Simulation summary

crystal & space group & system & functional & result & experimental value \\
\hline
tetragonal Fe3Co3Ni4 & P4mm, No. 99 & - & MACE-MPA-0 (machine-learned potential) & minimum optical phonon frequency ω_min at the Γ point (imaginary modes negative) 65.62 cm⁻¹ & - \\
hcp elemental tin & P6_3/mmc, No. 194 & - & r²SCAN & electronic density of states near the Fermi level (within about 0.2 eV) 0.495 states/eV per atom; energy referenced to the white-tin (A5) structure 120.8 meV atom⁻¹ & - \\
cubic zirconium monogermanide & Fm-3m, No. 225 & - & SevenNet-0 (machine-learned potential) & Hill-averaged shear modulus GH 29.54 GPa; VRH-averaged elastic modulus E 81.16 GPa; C11 216.4 GPa; C12 52.64 GPa; C44 12.45 GPa; isotropic Poisson ratio (VRH) 0.374 & - \\
monoclinic Ge13Si3 & Cm, No. 8 & uniaxial [010] strain of -1.5%, laterally clamped & GFN1-xTB (tight binding) & elastic strain energy 2.177 meV atom⁻¹; axial stress under uniaxial loading (tensile positive) -1.974 GPa & - \\
tetragonal NiIn4 & I4/mmm, No. 139 & - & SevenNet-l3i5 (machine-learned potential) & average volume per atom 22.6 Å^3/atom & - \\
orthorhombic ZrNbGe4 & F222, No. 22 & - & r²SCAN & density ρ 7.681 g/cm3; avg. NN distance rNN 2.679 Å; a-axis length 5.153 Å; b 8.854 Å; c-axis length 8.996 Å; mean bond length between the Zr site and its 10 nearest neighbours 2.863 Å & - \\
orthorhombic Ba2BiTaO6 & Pmm2, No. 25 & - & HSE06@PBE & theoretical lowest direct band-gap energy E_dir 3.391 eV & Ba2BiTaO6 (R-3): band gap 3.2 eV (film, 40 nm, optical absorption) \\
HfW2N3 & P2/m & at 10 GPa & GGA-PBE & average volume per atom 10.4 Å^3/atom & - \\